First-principles data

Crystal  Space group  Case  lab value  Theory  Remark  Volume [A^3/atom]
Cs$_{2}$YbCl$_{4}$  I4/mmm  -  -  SevenNet-0 (machine-learned potential)  -  36.2
MgHg$_{2}$Cd$_{3}$S$_{3}$Te$_{3}$  P31m  -  -  PBEsol  -  29.2
InAl$_{3}$P$_{3}$Sb  P3m1  -  -  rev-vdW-DF2  -  24.3
Ca2AgIn  P4/mmm  -  -  PET-OMat-S (machine-learned potential)  -  27.2
K$_{2}$Cd$_{2}$F$_{4}$BrCl  I4mm  -  -  SevenNet-0 (machine-learned potential)  -  23.7
Hf3ZrCN3  Pm-3m  -  -  SevenNet-l3i5 (machine-learned potential)  -  12.0
Au$_{3}$CuAg$_{2}$  C2/m  -  -  PBEsol  -  16.0
FeNi$_{3}$Al$_{4}$  P4/mmm  under biaxial strain of +2.4% in the (100) plane  -  rev-vdW-DF2  -  12.1
Rh2Co3Ni  C2/m  -  -  r²SCAN  -  12.0
Sb$_{2}$O$_{2}$S  Pnnm  -  -  r2SCAN+D3(BJ)-ATM  -  17.0
Ca$_{2}$Cu$_{2}$PAs  P$\bar{6}$m2  uniaxial strain ε = -0.8% along [1$\bar{1}$00]  -  r²SCAN  -  19.0
TaMo$_{4}$  I4/m  under biaxial strain of +3.6% in the (001) plane  -  r²SCAN  -  16.8
LiBeP  R-3m  -  LiBeP (P4/nmm): volume 13.15 Å³/atom (diffraction)  PBEsol+D3(BJ)  -  12.7
CaSnO$_{2}$S  P4mm  -  -  AM05  -  17.1
GeSn6C  P3m1  +2.4% biaxial strain in the (0001) plane  -  GFN1-xTB (tight binding)  -  27.4
CmCo$_{2}$  Fd$\bar{3}$m  -  -  optPBE-vdW  not the ground state  15.3
Pb2GeSn  P3m1  -1.6% biaxial strain in the (0001) plane  -  PET-OMat-S (machine-learned potential)  -  36.0
LaAl$_{2}$B$_{2}$  P$\bar{3}$m1  -  -  vdW-DF-cx  -  16.3
barium hexafluoroplatinate(IV) (BaPtF$_{6}$)  R$\bar{3}$m  -  -  r²SCAN  -  14.7
CB$_{4}$Cl$_{6}$O  R3m  at 4.5 GPa  CB4Cl6O (R3m) at ambient pressure: volume 22.69 Å³/atom (292 K, diffraction)  vdW-DF2  -  18.0
Mg2LaSi2  P4/mmm  -  -  SCAN+rVV10  -  21.4
CuAg  Fd$\bar{3}$m  -  -  EAM (force field)  -  14.9
CsSiSe$_{3}$  P$\bar{1}$  -  -  PBEsol  -  31.6
β-NaFeO2-type zinc germanium nitride  -  under biaxial strain of +0.75% in the (001) plane  unstrained ZnGeN2 (Pna21): volume 11.40 Å³/atom (diffraction)  MACE-MPA-0 (machine-learned potential)  -  12.0
Y3RuZn2  P4/mmm  -  -  optB88-vdW  -  21.7
LuAP (LuAlO$_{3}$)  R$\bar{3}$c  -  -  SevenNet-0 (machine-learned potential)  -  10.1
In$_{2}$AlGaP$_{3}$As  Cm  under biaxial strain of -0.5% in the (010) plane  -  PBEsol  -  23.2
Mg$_{2}$Cd$_{3}$Se$_{3}$S$_{2}$  Cm  -  -  r²SCAN  -  26.3
CdI2-type hafnium diselenide  -  under biaxial strain of +0.75% in the (0001) plane  -  r2SCAN+rVV10  -  25.5
LaScPt$_{2}$Ga$_{2}$  P$\bar{3}$m1  -  -  PBEsol  -  19.4
Sr$_{4}$Mg$_{4}$Si$_{3}$Ge  Pm  -  -  LDA  -  24.0
MgZnS$_{2}$  P3m1  at 4 GPa  -  PBEsol+D3(BJ)  -  19.3